Computed values

K2PtH4 in I4/mmm, (100) surface, 8.5 Å film | GGA-PBEsol | ionization energy 5.0 eV
w-BN(11-20) slab, 5.1-Å-thick slab | HSE06@PBE | ionization energy 7.5 eV
MgZnO2(11-20) slab in R3m, 8.2-Å-thick slab | GGA-PBE | ionization energy 5.5 eV
AlN, slab cut parallel to the (110) plane, about 11 Å thick, with gallium in place of the outermost aluminum | PW91 | ionization energy 5.9 eV
Al2SeS, neutral sulfur monovacancy (V_S) in a sheet, calculated in a cell of 36 atoms | DFT-LDA | ionization energy 5.8 eV
W2MoTe2S2Se2, sheet | WC | ionization energy 5.2 eV
InAlAsSb(11-20) slab in R3m, 4.3-Å-thick slab | GGA-PBEsol | ionization energy 5.2 eV
Sn4S3Se5 in Pm, two-dimensional (2D) nanosheet, 2L | PBE+D3(BJ) (remark: doubtful) | ionization energy 6.0 eV
YAl2N3(100) slab in P2_1/m, 11.1-Å-thick slab | r2SCAN meta-GGA | ionization energy 2.8 eV
In3GaS4 in Cm, two-dimensional (2D) nanosheet, 2L | PBE+D3(BJ) (remark: doubtful) | ionization energy 6.2 eV
W2S3Se in Pm, two-dimensional (2D) nanosheet, 2L | vdW-DF-cx (remark: doubtful) | ionization energy 5.7 eV
Ag2S in P43212, (100) surface, 8.9 Å film | DFT-LDA | ionization energy 5.7 eV
YSc3InN5(010) slab in Imm2, 4.6-Å-thick slab | GGA-PBEsol | ionization energy 3.7 eV
In2GaSb2As in Cm, (010) surface, 9.0 Å film | r2SCAN meta-GGA | ionization energy 4.9 eV
rutile TiO2(110) slab in P4_2/mnm, 9.7-Å-thick slab | DFT-LDA | ionization energy 7.7 eV; vs experimental value: ionisation energy 8.2 eV ((110) face)
Pb3S2Se in C2/m, (100) surface, 12.9 Å film | PW91 | ionization energy 4.6 eV